Calculated properties

formula	space group	functional	remark	result	experiment
V2MoO8	Cmm2, orthorhombic	HSE06	doubtful: it relaxed to a cell whose proportions differ from the given one's by over 8%	volume 14.2 Å³ per atom	volume 13.18 Å³/atom (diffraction)
Ca2CdSe3	Immm	PBEsol	-	elastic Debye temperature 184.2 K	-
CaSnP2	I-42d, tetragonal	HSE06	-	energy of formation -0.55 eV per atom	-
LiCu3TiTe4	P-43m, cubic	HLE16	-	hole mass (harmonic mean over directions) 0.664 m_e	-